DFT results

CeAgAs2 (space group P4/nmm, No. 129) by HSE03 → calculated band gap E_g 0.0 eV
Sr4Pd5Zn3 (space group P-6m2), neutral Zn vacancy (site 1 of 2), 36-atom cell by r2SCAN → density of states within about 0.4 eV of the Fermi energy 0.358 states/eV per atom
MoRh4Pt4 (space group I4/mmm, No. 139), (100) slab, 8.2 Å thick film by r2SCAN → density of states within about 0.2 eV of the Fermi energy 1.502 states/eV per atom
LuCuAl (space group P-62m, No. 189), (10-10) slab, 18.1 Å thick film by HSE06 (remark: doubtful: it includes the strain energy of another functional's geometry) → specific surface energy 1.6 J/m^2
Co3NiCu3 (space group R3m), (11-20) surface, 3.7 Å film by MACE-MPA-0 (machine-learned potential) → specific surface energy 2.1 J/m^2
Mg4AgCu (space group I422, No. 97), (100) slab, 16.2 Å thick film by r2SCAN → E_vac − E_F 3.5 eV
Ba2RuAlO6 (space group Fm-3m, No. 225) by PBEsol (remark: not the ground state) → net magnetic moment μ 0.3 Bohr magnetons per atom
Pb2Sn2S3Se (space group R-3m, No. 166) by HSE06 → calculated largest spacing between adjacent energy levels near the Fermi level 0.226 eV, calculated energy gap between occupied and unoccupied states 0.226 eV
rutile tungsten(IV) oxide by r2SCAN → atomic volume 11 Å^3/atom; vs measured: WO2 (P21/c): volume 11.09 Å³/atom (diffraction)
Rb2AuBr4 (space group P4/mmm, No. 123) by vdW-DF3-opt1 → density of states within about 0.4 eV of the Fermi energy 0.295 states/eV per atom
Ba2ZnS3 (space group Pnma, No. 62), neutral point defect v_{Zn}, 48-site supercell by r2SCAN → mean radial displacement of the defect's first coordination shell (positive outward) 0.041 angstrom, maximum change in position of a host atom 0.150 angstrom
La2Rh2Au (space group Cmmm, No. 65), (110) slab, 3.8 Å thick film by HSE06 (remark: doubtful) → E_vac − E_F 2.6 eV
Mg2PdAu4Zn (space group P4/mmm), In substituting for Au, 1 in 16 by HSE12s (remark: doubtful) → density of states within about 0.4 eV of the Fermi energy 0.235 states/eV per atom
Sr2SnO4 (space group P42/ncm), Se substituting for O (site 2 of 3), 1 in 16 by r2SCAN → cell length a 6.048 angstrom, unit-cell parameter c 12.24 angstrom, mean distance between the dopant and its 2 nearest neighbours 2.491 angstrom, volume change per atom 7.428 %
Ge3SnPb4 (space group Cm) by PBEsol → E_form 0.2 eV/atom
LiCaGaN2 (space group P21/c, No. 14), point defect Co_{Li}, Co doping level: 25% by BLYP → total spin magnetic moment of the cell 2 μ_B, maximum atom-resolved spin moment 1.642 μ_B
Ca3Ga4Si2 (space group C2/m, No. 12), (001) slab, 16.5 Å thick film by LDA → E_vac − E_F 3.9 eV
CuZnCr4S8 (space group I-4m2, No. 119), neutral point defect S_{Cr}, 28-atom cell, μ_i = μ_i(pure element) by HSE06 (remark: doubtful: it includes the strain energy of another functional's geometry) → defect formation energy 4.0 eV
PuIn (space group P4/mmm, No. 123), (110) slab, 6.6 Å thick film by HSE06 → calculated band gap E_g 0.0 eV
ZnCdSn2O6 (space group R3) by mTASK → calculated band gap E_g 2.6 eV
NbWMoCu (space group F-43m, No. 216), point defect Pd_{Cu}, 1/8 substitution by SevenNet-0 (machine-learned potential) → substitutional energy -0.6 eV
AgAuSn2Sb2 (space group P-4m2, No. 115) by AM05 → mixing energy relative to AgSnSb and AuSnSb in the F-43m structure 1.01 meV per atom
calcium metatantalate (space group C2/m, No. 12), (010) slab, 7.6 Å thick film by r2SCAN → specific surface energy 1.1 J/m^2
Al4N2PAs (space group P3m1, No. 156), (11-20) slab, 5.3 Å thick film by HLE17 → VBM depth below vacuum 6.4 eV